## Ti4N5 (I4/m)
r²SCAN results
cell volume per atom: 10 Å^3/atom

## PrCrSe3 (Pnma)
r2SCAN+rVV10 results
cell volume per atom: 22 Å^3/atom

## Al2Se2S (Cc)
r²SCAN results
cell volume per atom: 24 Å^3/atom

## ordered Pd2Sb0.5As0.5 (Cmc21)
r2SCAN+rVV10 results
cell volume per atom: 16 Å^3/atom

## CaMnSnO4 (Pnma)
r2SCAN+U results
cell volume per atom: 13 Å^3/atom

## rhombohedral In2O3
r2SCANh results
cell volume per atom: 13 Å^3/atom
experimental value: volume 12.61 Å³/atom (diffraction)

## TiGaGe (Cmcm)
r²SCAN results
cell volume per atom: 16 Å^3/atom

## K2CO3 (P63/mmc)
rev-vdW-DF2 results
cell volume per atom: 16 Å^3/atom
experimental value: K2CO3 (P21/c): volume 15.66 Å³/atom (diffraction)

## LaY2Mg2 (I4/mmm)
r²SCAN results
cell volume per atom: 31 Å^3/atom

## ordered Mg0.2Zn0.8Te (P3m1)
HSEsol results
cell volume per atom: 29 Å^3/atom

## MAX-phase V2GeC
r²SCAN results
cell volume per atom: 12 Å^3/atom

## Ca2BiH2 (I4/mmm)
HSE06 results
cell volume per atom: 20 Å^3/atom

## rhombohedral ZnIn2S4 (R3m)
r2SCAN+rVV10 results
cell volume per atom: 23 Å^3/atom
experimental value: volume 22.65 Å³/atom (diffraction)

## Pr5Ir2O12 (C2/m)
r²SCAN results
cell volume per atom: 15 Å^3/atom

## α-V2O5 (Pmmn)
r2SCAN+rVV10 results
cell volume per atom: 12 Å^3/atom
experimental value: volume 12.80 Å³/atom (292 K, diffraction)

## CrTiTaO6 (P42nm)
r²SCAN results
cell volume per atom: 11 Å^3/atom